DFT results

InZn3ScO6 (R3m), 4 GPa
functional: r2SCAN
lowest ω_opt(Γ) (< 0 if imaginary): 54.87 cm^-1
mean electronic dielectric constant ε∞: 4.147
directionally averaged long-wavelength refractive index: 2.036

MgCa2Ba (P4/mmm)
functional: HSE06
lowest ω_opt(Γ) (< 0 if imaginary): 54.82 cm^-1

KLi2SeCl (I4mm)
functional: PBEsol
lowest ω_opt(Γ) (< 0 if imaginary): 76.57 cm^-1
mean electronic dielectric constant ε∞: 3.328
directionally averaged long-wavelength refractive index: 1.824
Δn (ne − no): -0.067

CdPt3 (Pm-3m), (001) biaxial strain, ε∥ = +1.6%, ε⊥ = 0
functional: LDA
lowest ω_opt(Γ) (< 0 if imaginary): 103.3 cm^-1

SnZnP2 (P-4m2), 2 GPa
functional: PBEsol
lowest ω_opt(Γ) (< 0 if imaginary): 74.98 cm^-1
mean κ_lat (T = 300 K): 51.15 W/m·K
lattice thermal conductivity κ⊥ (normal to c) at room temperature: 53.48 W/m·K
c-axis κ_lat at room temperature: 46.49 W/m·K
mean phonon thermal conductivity κph at room temperature, excluding phonon-isotope scattering: 61.50 W/m·K
experiment: SnZnP2 (I-42d) at ambient pressure: thermal conductivity = 4.2 W/(m K) (polycrystal, 300 K, flash thermal diffusivity)

AlGaIn2P4 (P3m1), 6 GPa
functional: r2SCAN
lowest ω_opt(Γ) (< 0 if imaginary): 42.63 cm^-1

TiNH (F-43m), under +1.5% shear between [001] and [110]
functional: r2SCAN
lowest ω_opt(Γ) (< 0 if imaginary): 144.2 cm^-1

CdZnIn4O8 (R3m), +0.8% biaxial strain in the (0001) plane
functional: HSE06
lowest ω_opt(Γ) (< 0 if imaginary): 79.19 cm^-1

Sn3SiGe4 (Amm2), ε_biax = +1% in the (100) plane
functional: r2SCAN
lowest ω_opt(Γ) (< 0 if imaginary): 46.97 cm^-1

W2NiAl3 (R-3m), -4.5% uniaxial strain along [0001], other dimensions held
functional: r2SCAN
lowest ω_opt(Γ) (< 0 if imaginary): 130.5 cm^-1

GaCuMg (P-62m)
functional: PET-OMat-S (machine-learned potential)
lowest ω_opt(Γ) (< 0 if imaginary): 90.87 cm^-1

GaAgAuPd (I-4m2)
functional: r2SCAN
lowest ω_opt(Γ) (< 0 if imaginary): 71.14 cm^-1

Y2SiS (I41/amd)
functional: PBEsol
lowest ω_opt(Γ) (< 0 if imaginary): 105.2 cm^-1
phonon contribution to the basal-plane electrical resistivity at room temperature: 31.79 μΩ cm
c-axis resistivity due to electron-phonon scattering at room temperature: 33.00 μΩ cm
λep: 0.157
conduction-electron mean free path at room temperature: 13.63 nm

MnNi5 (Cmmm)
functional: MEAM (force field)
lowest ω_opt(Γ) (< 0 if imaginary): 181.3 cm^-1

W2Zr3 (I4/mmm)
functional: HSE06
lowest ω_opt(Γ) (< 0 if imaginary): 64.33 cm^-1

AlAu2In (P4/mmm)
functional: PET-OMat-S (machine-learned potential)
lowest ω_opt(Γ) (< 0 if imaginary): 27.80 cm^-1

SnGaKS4 (I-4)
functional: PET-MAD-S 1.6 (machine-learned potential)
lowest ω_opt(Γ) (< 0 if imaginary): 73.95 cm^-1

Zn3PdRh2 (P4/mmm)
functional: PET-OMAD-S (machine-learned potential)
lowest ω_opt(Γ) (< 0 if imaginary): 105.2 cm^-1

YNiBi (P63/mmc)
functional: HSE06
lowest ω_opt(Γ) (< 0 if imaginary): -86.79 cm^-1

In2AuZr (P4/mmm)
functional: PET-OMat-S (machine-learned potential)
lowest ω_opt(Γ) (< 0 if imaginary): 53.98 cm^-1

HgCu2Zr (Fm-3m), lattice parameters set to ZrCu2Zn values
functional: PET-MAD-S 1.6 (machine-learned potential)
lowest ω_opt(Γ) (< 0 if imaginary): 160.4 cm^-1

In3GaP3As (Amm2), +2% biaxial strain in the (001) plane
functional: r2SCAN
lowest ω_opt(Γ) (< 0 if imaginary): 54.36 cm^-1

CaMgSe2 (R3m)
functional: PBEsol
lowest ω_opt(Γ) (< 0 if imaginary): 104.0 cm^-1
mean electronic dielectric constant ε∞: 6.337
directionally averaged long-wavelength refractive index: 2.517
Δn (ne − no): 0.098

AlGa3N2Sb2 (Pmm2)
functional: PBEsol
lowest ω_opt(Γ) (< 0 if imaginary): 38.14 cm^-1

AuTa (Cmcm)
functional: HSE06
lowest ω_opt(Γ) (< 0 if imaginary): 50.02 cm^-1

VBa2O4 (I4/mmm), ε_biax = +1% in the (100) plane
functional: r2SCAN
lowest ω_opt(Γ) (< 0 if imaginary): -140.0 cm^-1

Ba2Br5 (Ibam)
functional: PBEsol
lowest ω_opt(Γ) (< 0 if imaginary): 41.60 cm^-1

RbBrF2 (R-3m)
functional: r2SCAN
lowest ω_opt(Γ) (< 0 if imaginary): 65.74 cm^-1
mean electronic dielectric constant ε∞: 2.110
directionally averaged long-wavelength refractive index: 1.453
Δn (ne − no): 0.202

Cu3Na2KP2 (R-3m)
functional: PET-OMAD-S (machine-learned potential)
lowest ω_opt(Γ) (< 0 if imaginary): 101.2 cm^-1

Ga2Ti3Hf (P-3m1)
functional: PBEsol
lowest ω_opt(Γ) (< 0 if imaginary): 110.5 cm^-1

HgAg2SiSe4 (I-42m), under +6.75% shear between [110] and [001]
functional: r2SCAN
lowest ω_opt(Γ) (< 0 if imaginary): 13.69 cm^-1

In4PN2Sb (P-4m2)
functional: MACE-MPA-0 (machine-learned potential)
lowest ω_opt(Γ) (< 0 if imaginary): 34.02 cm^-1